DFT results

| Crystal | Symmetry | Theory | Result | experiment |
|---|---|---|---|---|
| vacancy-ordered double perovskite Cs₂ZrBr₆ | - | HSE06 hybrid DFT | computed lowest direct bandgap 3.94 eV | Cs2ZrBr6 (Fm-3m): optical gap 3.76 eV (nanostructure, UV-visible absorption onset) |
| Li₂AgF₄ | I4/mmm | r2SCAN meta-GGA | E_form -2.28 eV atom⁻¹ | - |
| CePd₄In₃ | P4/mmm | DFT (PBE) | E_form -0.54 eV atom⁻¹ | - |
| PbZrF₈ | Pc | r2SCAN meta-GGA | total magnetic moment per atom 0.00 μB per atom | - |